Formula & Space group & System & experiment & Functional & Cell volume per atom [A^3/atom] \\
\hline
NaNCO & R3m & - & volume 13.93 Å³/atom (diffraction) & DFT-r2SCAN & 13.8 \\
CaCu5-type YCu5 & P6/mmm & - & volume 14.76 Å³/atom (diffraction) & AM05 & 14.2 \\
hcp La & - & 8 GPa & La (Fm-3m) at ambient pressure: volume 37.13 Å³/atom (diffraction) & r2SCAN+SOC & 29.2 \\
α-quartz SiO2 & No. 152 & uniaxially strained by +1.2% along [0001] & unstrained SiO2 (P3121): volume 12.62 Å³/atom (diffraction) & BKS (force field) & 12.8 \\
SiSn & No. 187 & - & - & PET-OMAD-S (machine-learned potential) & 26.8 \\
TiRh3 & Pm-3m & - & volume 13.96 Å³/atom (diffraction) & PW91 & 14.3 \\
GaAl2N3 & No. 156 & - & - & DFT-PBE & 11.0 \\
Zr2TaNbN4 & No. 187 & - & - & MACE-MPA-0 (machine-learned potential) & 11.4 \\